Benchmark for Dy4GaSbS9 (Aea2)

Band gap: calculated: r²SCAN+U, with Dy³⁺ and U = 5 eV, on the r²SCAN structure 2.50 eV | expt.: 2.58 eV (orthorhombic)
Volume: calculated: PBEsol 21.03 Å³/atom; r²SCAN+D4 21.63 Å³/atom; PBE 22.21 Å³/atom; PBE0 21.86 Å³/atom; r2SCAN 21.94 Å³/atom; LAK 22.85 Å³/atom; optB86b-vdW 21.5 Å³/atom; r²SCANh 21.87 Å³/atom; vdW-DF-cx 21.16 Å³/atom; LDA 20.41 Å³/atom; vdW-DF2 23.97 Å³/atom; rVV10 22.44 Å³/atom; HSE06 21.87 Å³/atom; HSE06+D3 20.67 Å³/atom | expt.: 21.73 Å³/atom (293 K, diffraction)